DFT results

Q: What does GW (G0W0 from HSE06) give for HgIn4As4Se (R3m) (start: HSE06)?
A: The calculated E_gap is 0.49 eV.

Task: estimate the r2SCAN+rVV10 result for the Rb₂AgNbS₄ (001) surface (No. 70).
Answer: ionization energy 4.90 eV

Q: What does the study of adsorption in HSE06 (starting from r2SCAN+rVV10's structures) give for the (110) surface of Sn2OF2 (C2/m)?
A: The hybrid-DFT (HSE06) adsorption energy for *H is 1.13 eV.

When Co3O4 (Fd-3m) is measured, the bulk modulus is 190.5 GPa (polycrystal, 295 K, resonant ultrasound spectroscopy).
Q: What does r2SCAN+U give for cobalt(II,III) oxide (No. 227)?
A: The bulk modulus is 220 GPa.